SevenNet-l3i5 (machine-learned potential) run on Al3PAs2 (space group P3m1) finished: frequency of the lowest Γ-point optical mode (negative values denote imaginary frequencies) = 44.34 1/cm
PBEsol run on Si4GeSn3 (space group Cmm2), +1.5% biaxial strain in the (001) plane finished: calculated bandgap energy = 0.00 eV
PBEsol run on Ag2SiO3 (space group P2_1/c) finished: E_form = -1.32 eV per atom
BLYP run on AlCuTa2 (space group I4/mmm) finished: E_form = -0.10 eV per atom
WC run on InNaS2 (space group P-3m1) finished: elastic Debye temperature θD = 310.9 K
r²SCAN run on Hf2Pt2S2Te5Se (space group Cm) finished: elastic Debye temperature θD = 159.4 K
PET-OMAD-S (machine-learned potential) run on CaCsSbBr6 (space group P312) finished: bulk modulus B0 = 12 GPa
vdW-DF2 run on ZnN2F2 (space group C2/m), at 2 GPa (remark: doubtful: the cell isn't fully relaxed) finished: frequency of the lowest Γ-point optical mode (negative values denote imaginary frequencies) = 72.59 1/cm
PBEsol run on Hg2CdMgSe4 (space group I-42m) finished: Voigt–Reuss–Hill shear modulus = 14.51 GPa, polycrystalline Young's modulus (Hill) = 39.71 GPa, single-crystal elastic constant C11 = 61.67 GPa, single-crystal elastic constant C12 = 45.64 GPa, single-crystal elastic constant C13 = 44.65 GPa
HSE06 run on AlGa2BN4 (space group P-42m), sheared by +1.5% between the [100] and [001] axes finished: calculated bandgap energy = 4.26 eV
PBEsol+D3(BJ) run on In2AlMgSr2 (space group Cm) finished: DOS within ~0.2 eV of EF = 0.435 states/eV per atom
r²SCAN run on Sn2Pb3S5 (space group R-3m) (remark: without LO-TO splitting) finished: highest-frequency Γ mode without LO–TO splitting = 238 1/cm
PET-MAD-S 1.6 (machine-learned potential) run on ZrAlB4 (space group Pmma), 2 + 2 superlattice finished: bulk modulus B0 = 173 GPa
r²SCAN run on GaN (space group P4_2/mnm) finished: mean atomic volume = 11.9 Å³ per atom [lab value: GaN (P63mc): volume 11.52 Å³/atom (diffraction)]
PBEsol run on GaAsO4 (space group I-4), lattice parameters set to GaVO4 values finished: average nearest-neighbor distance ⟨dNN⟩ = 1.736 angstrom
PET-MAD-S 1.6 (machine-learned potential) run on Mg3Pb4S7 (space group R-3m), +2.25% uniaxial strain along [0001], other dimensions held finished: ΔE vs. the undeformed cell = 4.178 meV per atom, uniaxial stress (tension positive) = 2.598 GPa
r²SCAN run on WPt (space group Pmma) finished: mean atomic volume = 15.3 Å³ per atom
GW (G0W0@r2SCAN) run on Hf2GeN4 (space group P-3m1) finished: calculated smallest direct gap = 1.405 eV
LDA run on IrGe2 (space group Pnnm) finished: E_form = -0.21 eV per atom
optPBE-vdW run on PbSnAg6Ba2 (space group Amm2) finished: DOS within ~0.4 eV of EF = 0.478 states/eV per atom
HSE06 run on SrTa2S5O (space group Cm) finished: calculated bandgap energy = 2.11 eV
r²SCAN run on NbGaSr2O6 (space group I4/m) (remark: doubtful) finished: hole conductivity effective mass (directional harmonic mean) = 1.451 mₑ
r²SCAN run on NbAlO4 (space group P2/c) finished: bulk modulus B0 = 221 GPa
r²SCAN run on K2HgSiS2Se2 (space group C2) finished: hole conductivity effective mass (directional harmonic mean) = 1.109 mₑ
HSE06 run on Pb2GeSSe2 (space group I4mm) finished: mean atomic volume = 27.5 Å³ per atom
r2SCANh run on SrNaAs (space group F-43m), lattice parameters set to NaSrP values finished: calculated smallest direct gap = 2.598 eV
SOGGA11 run on CuV5 (space group Cmmm) finished: DOS within ~0.2 eV of EF = 1.401 states/eV per atom
PBEsol run on ZnCaGe (space group P6_3/mmc), lattice parameters set to CaZnSi values (remark: doubtful) finished: basal-plane resistivity due to electron-phonon scattering at 300 K = 66.15 micro-ohm cm, phonon-limited resistivity along the c axis at 300 K = 126.1 micro-ohm cm, electron-phonon coupling constant λ = 0.229, electronic mean free path at T = 300 K = 16.11 nm
PBEsol run on Sr2SiF8 (space group C2/m), ε_[001] = +2%, uniaxial finished: calculated smallest direct gap = 6.712 eV
PBEsol+D3 run on HgSb2Se2Cl2 (space group C2/m) finished: calculated smallest direct gap = 0.934 eV
PBEsol+D3(BJ) run on SnAl2I6 (space group R3) (remark: doubtful: it includes the strain energy of another functional's geometry) finished: E_form = -0.83 eV per atom
PBEsol run on BiIr2Hf2Sb (space group P-4m2) finished: E_form = -0.74 eV per atom